Computed values

According to DFT (PBE), orthorhombic LiNiVO4 (space group Cmcm, no. 63) has an a-axis length of 5.628 Å, a b lattice parameter of 8.555 Å and a cell length c of 6.204 Å. At the PBE+D3(BJ) level, Se incorporated on the S sublattice (Se_S) (site 4 of 4) in orthorhombic NbWMo2S8 (space group Pmm2, no. 25) (1 out of 16) shows an a-axis length of 3.197 Å, a b lattice parameter of 12.01 Å, a cell length c of 5.543 Å, an average distance from the impurity site to the 3 nearest atoms of 2.548 Å and a relative change in mean atomic volume of 1.004 %. According to r2SCAN meta-GGA, Ge incorporated on the Sb sublattice (Ge_Sb) in cubic AgSbO3 (space group Fd-3m, no. 227) (1 out of 8) has an a-axis length of 10.22 Å, an average distance from the impurity site to the 6 nearest atoms of 1.896 Å and a relative change in mean atomic volume of -2.009 %. According to DFT (PBEsol), orthorhombic OsB2 (space group Pmmn, no. 59) has an a-axis length of 2.868 Å, a b lattice parameter of 4.678 Å, a cell length c of 4.069 Å, a volumetric mass density of 12.89 g/cm3, an average nearest-neighbor distance ⟨dNN⟩ of 1.937 Å and a shortest interatomic distance of 1.820 Å. In experiments on OsB2 (Pmmn), a = 2.873 Å (powder XRD, on the paper's own axes) and the density is 12.828 g/cm³ (X-ray). At the DFT (PBE) level, C substituting for N in Ca2NH (space group P-3m1) (1 in 9) shows an a-axis length of 3.535 Å, a cell length c of 6.153 Å, an average distance from the impurity site to the 6 nearest atoms of 2.471 Å and a relative change in mean atomic volume of 1.433 %. At the DFT (PBEsol) level, orthorhombic HfWO4 (space group Cmmm, no. 65) shows an a-axis length of 6.766 Å, a b lattice parameter of 6.937 Å and a cell length c of 3.025 Å. At the DFT (PBEsol) level, Ta substituting for W in WMo2 (space group P-3m1) (1 in 9) shows an a-axis length of 4.438 Å, a cell length c of 2.727 Å, an average distance from the impurity site to the 8 nearest atoms of 2.738 Å and a relative change in mean atomic volume of 0.412 %. According to DFT (PBEsol), tetragonal BaCu2As2 (space group I4/mmm, no. 139) has an a-axis length of 4.217 Å, a cell length c of 11.24 Å, a volumetric mass density of 6.881 g/cm3, an average nearest-neighbor distance ⟨dNN⟩ of 2.636 Å and a shortest interatomic distance of 2.455 Å. When BaCu2As2 (I4/mmm) is measured, a = 4.445, c = 10.073 Å (ThCr2Si2 type, single crystal, 300 K, single-crystal X-ray diffraction). At the DFT (PBEsol) level, Fe2CoNi (space group P4/mmm) shows an a-axis length of 2.861 Å, a cell length c of 5.366 Å, a volumetric mass density of 8.667 g/cm3, an average nearest-neighbor distance ⟨dNN⟩ of 2.426 Å and a shortest interatomic distance of 2.424 Å. At the PBE+D3(BJ) level, Cl incorporated on the Se sublattice (Cl_Se) (site 1 of 6) in monoclinic NbWSSe3 (space group Pm, no. 6) (16.7% Cl-doped) shows an a-axis length of 5.713 Å, a b lattice parameter of 3.293 Å, a cell length c of 12.49 Å, an average distance from the impurity site to the 3 nearest atoms of 2.494 Å and a relative change in mean atomic volume of -1.233 %. According to DFT (PBEsol), SrZnOS (space group Cmcm) has an a-axis length of 3.793 Å, a b lattice parameter of 12.35 Å, a cell length c of 5.848 Å, a volumetric mass density of 4.875 g/cm3, an average nearest-neighbor distance ⟨dNN⟩ of 2.224 Å and a mean Sr–neighbor distance (4 nearest neighbors) of 2.705 Å. According to DFT (PBE), In incorporated on the Ca sublattice (In_Ca) in rhombohedral Li4CaCdGe2 (space group R-3m, no. 166) (1 out of 4) has an a-axis length of 4.622 Å, a cell length c of 22.89 Å, an average distance from the impurity site to the 14 nearest atoms of 3.015 Å and a relative change in mean atomic volume of -1.452 %. At the DFT (PBE) level, orthorhombic Ti2NbN3 (space group Immm, no. 71) shows an a-axis length of 3.040 Å, a b lattice parameter of 4.310 Å and a cell length c of 9.160 Å. According to r2SCAN meta-GGA, InAl2As2Sb (space group Imm2) has an a-axis length of 4.212 Å, a b lattice parameter of 4.240 Å and a cell length c of 17.91 Å. According to r2SCAN meta-GGA, tetragonal SrSnP (space group P4/nmm, no. 129) has an a-axis length of 4.380 Å, a cell length c of 8.983 Å, a volumetric mass density of 4.572 g/cm3, an average nearest-neighbor distance ⟨dNN⟩ of 2.660 Å and a shortest interatomic distance of 2.457 Å. Measurements on SrSnP (P4/nmm) find a = 4.345, c = 8.942 Å (NbCrN type). According to r2SCAN meta-GGA, Al6P2As3Sb (space group Cm) has an a-axis length of 6.952 Å, a b lattice parameter of 12.04 Å, a cell length c of 6.606 Å, a volumetric mass density of 3.425 g/cm3, an average nearest-neighbor distance ⟨dNN⟩ of 2.429 Å and a cell angle beta (conventional cell) of 90.00 deg.